Task: estimate the r2SCAN+rVV10 result for NbKS$_2$ [P-6m2, hexagonal].
Answer: volume per atom 19.8 Å³ per atom
In experiments on NbKS2 (P63/mmc), the volume is 19.65 Å³/atom (diffraction).

Task: estimate the DFT (PBEsol) result for CoFe$_3$Si$_4$ [P3, trigonal].
Answer: crystal density 6.59 g/cc, E$_{hull}$ (compound itself excluded from the hull) 9 meV atom⁻¹ and electronic DOS g(E$_F$) 0.53 per eV per atom

Task: estimate the DFT (r2SCAN) result for KHg2F6 [R32].
Answer: volume per atom 18.3 Å³ per atom

Q: What does DFT (r2SCAN) give for Al$_{16}$SiAs$_{15}$ [I-43m, cubic]?
A: The crystal density is 3.58 g/cc, the E$_{hull}$ (compound itself excluded from the hull) is 41 meV atom⁻¹, the cohesion energy is 3.83 eV atom⁻¹ and the electronic DOS g(E$_F$) is 0.20 per eV per atom.

Task: estimate the DFT (r2SCAN) result for WNb$_2$La$_2$SrO$_{12}$ [C2/c, monoclinic].
Answer: incompressibility 99 GPa

Task: estimate the r2SCAN+rVV10 result for HgH2PO4 [P21/c].
Answer: incompressibility 28 GPa

Q: What does hybrid DFT (HSE06) give for Lu$_4$Li$_2$Na$_4$O$_9$ [P2$_1$/m, monoclinic]?
A: The volume per atom is 13.1 Å³ per atom.

Task: estimate the r2SCAN+rVV10 result for the (010) surface of CuPd3O4 [Cmmm].
Answer: surface energy γ 1.62 J m-2

Task: estimate the HSE06 with spin-orbit coupling where it matters result for MgCdGeO4 [Pnma] (carriers: electrons).
Answer: electron effective mass 0.33 m₀

Q: What does r2SCAN+rVV10 with independent particles and HSE06's gap, at 589 nm give for MoWTiO$_8$ [P2$_1$, monoclinic] (gap: HSE06, wavelength: 589, thickness: 500)?
A: The refractive index at 589 nm (for photon energies below the direct gap) is 2.55 and the birefringence at 589 nm (if below the direct band gap) is 0.214.

Q: What does hybrid DFT (HSE06) give for AlMgAsSe [R3m, rhombohedral]?
A: The theoretical band gap is 2.67 eV.

Task: estimate the DFT (r2SCAN) result for MnFeNi6 [P4/mmm].
Answer: crystal density 8.73 g/cc, E$_{hull}$ (compound itself excluded from the hull) -2 meV atom⁻¹, cohesion energy 4.65 eV atom⁻¹ and electronic DOS g(E$_F$) 0.43 per eV per atom

Task: estimate the DFT (r2SCAN) result for Fe$_2$WB$_2$ [P4/mbm, tetragonal].
Answer: formation energy from the elements -0.30 eV atom⁻¹

Task: estimate the DFT (r2SCAN) result for Nb$_2$BaSi$_4$O$_{14}$ [Cmm2, orthorhombic].
Answer: modulus of rigidity (G) 57 GPa and E-modulus 146 GPa

Task: estimate the DFT (r2SCAN) result for Pb5Te [Imm2].
Answer: volume per atom 32.4 Å³ per atom

Q: What does r2SCAN+rVV10 give for BiPtK [P-6m2, hexagonal]?
A: The magnetization M is 0.00 Bohr magnetons per atom.

Task: estimate the DFT (r2SCAN) result for Al$_4$RhSrSi$_2$ [P4/mmm, tetragonal].
Answer: volume per atom 18.8 Å³ per atom

Q: What does DFT (r2SCAN) give for AlY$_3$H [Pm-3m, cubic]?
A: The magnetization M is 0.43 Bohr magnetons per atom.

Q: What does DFT (r2SCAN) give for CuNdCsTe$_3$ [Cmcm, orthorhombic]?
A: The width of the photon-energy interval showing hyperbolic behaviour is 0.60 eV.

Task: estimate the DFT (r2SCAN) result for the (40-1) surface of Bi3S4Br [C2/m] (remark: perhaps lowered by a distortion).
Answer: surface energy γ 0.09 J m-2

Q: What does r2SCAN+rVV10 give for MgBa$_3$Te$_2$S$_3$ [P-62m, hexagonal]?
A: The magnetization M is 0.00 Bohr magnetons per atom.

Q: What does DFT (r2SCAN) give for orthorhombic LaInO3 [Pnma]?
A: The theoretical smallest direct band-gap energy E$_g$,dir is 3.50 eV.

Q: What does DFT (r2SCAN) give for ordered PbHf$_{0.5}$Ti$_{0.5}$O$_3$ [P4mm, tetragonal]?
A: The magnetization M is 0.00 Bohr magnetons per atom.

Task: estimate the r2SCAN+U result for WMoO4 [Cmmm] (temperature: 300) (remark: without scattering by spins).
Answer: phonon thermal conductivity κ$_{ph}$ in the direction where it is highest, from the Boltzmann equation with r2SCAN+U at 300 K 66.56 W/(m·K), κ$_l$,avg (300 K, isotopically pure, BTE, r²SCAN+U) 41.22 W/(m·K), r2SCAN+U phonon thermal conductivity in the a direction at 300 K from Boltzmann transport theory 25.76 W/(m·K), κ$_{lat}$,b (300 K, BTE, r²SCAN+U) 27.48 W/(m·K) and lattice thermal conductivity along the c axis at 300 K (BTE, r2SCAN+U) 66.56 W/(m·K)